At the DFT code (r2SCAN) level, boron-doped silicon with a dopant concentration of 10^18.8 cm⁻³, grown at 950 °C under a hydrogen partial pressure of 10^−2.5 bar (remark: in holes, at the solubility limit) shows a log₁₀ of the upper limit on doping in cm⁻³ of 19.73.

According to VASP (PBE), solute In in host Ir (T = 360 °C, +0.6 GPa applied) (remark: positive pressure is hydrostatic tension) has a solute–vacancy binding energy of 0.290 eV, a solute–vacancy exchange barrier of 0.640 eV, a relaxation volume of the solute of 4.96 Å3 and a decimal logarithm of the solute diffusion coefficient in square centimetres per second of -29.41.

According to r2SCAN, a neutral In vacancy in orthorhombic LaInO3 (Pnma) has a change in net magnetic moment per vacancy of 1 μ_B.

At the HSE06+D3 level, scrutinyite (plumbic oxide) shows an average volume per atom of 13 Å3/atom. Measurements on it find a volume of 13.49 Å³/atom (diffraction).